Calculated properties

compound  space group  case  expt.  theory  remark  result
Li2BaBi2  P4/nmm  wavelength: 633, thickness: 10  -  r²SCAN, for the best-conducting or the mean polarisation  -  energy of the lowest plasmon for the best-conducting or the mean polarisation 1.99 eV
Ag2FeGaTe4  #115  -  -  r²SCAN+rVV10  -  net moment 0.00 μB per atom
KICl2  Pnnm  -  -  r²SCAN+rVV10  -  energy of formation -1.27 eV per atom
Mg2Ir5BeB2  #127  -  -  r²SCAN  -  density 14.15 g/cm³; energy above competing phases -40 meV/atom; cohesive energy 6.08 eV/atom; states at Fermi level 0.35 per eV per atom
CaZn2P2  P-3m1  temperature: 600, doping: 21  -  r²SCAN  -  conductivity mass with 10²¹ electrons per cm³ at 600 K 0.41 mₑ; complexity factor with 10²¹ electrons per cm³ at 600 K 6.6; peak power factor with electrons at 600 K for 10 fs along the best axis 71.3 μW/(cm K²); conductivity mass with 10²¹ holes per cm³ at 600 K 0.53 mₑ; complexity factor with 10²¹ holes per cm³ at 600 K 2.8; peak power factor with holes at 600 K for 10 fs along the best axis 25.6 μW/(cm K²)
yttrium oxybromide (YOBr)  #129  -  -  r²SCAN+D4  without LO-TO splitting  top optical phonon 545 cm⁻¹
CuHgSBr  #31  -  -  HSE  -  calculated least direct gap 0.36 eV
ErBiO3  #161  -  -  HSE  4f levels left out  calculated least direct gap 4.49 eV
SrPd2Bi2  P4/nmm  -  band gap = 0 eV (CaBe2Ge2 type, a metal, no gap)  GGA-PBE  -  calculated band gap 0.00 eV
Pb2SnF6  #13  -  -  r²SCAN  -  electronic permittivity 3.34; lowest optical vibration at Γ 23 cm⁻¹; highest vibration at Γ, with the longitudinal shift 441 cm⁻¹
CsRbSe  P4/nmm  -  -  full matrix elements in PBEsol, on HSE06's bands  -  electron mobility from full matrix elements 49 cm²/(V s)
Li2TeS3  P21/c  -  optical gap = 1.95 eV (at an unstated temperature, from the optical absorption spectrum)  r²SCAN  -  least direct gap in r2SCAN, from whose bands the model starts 1.47 eV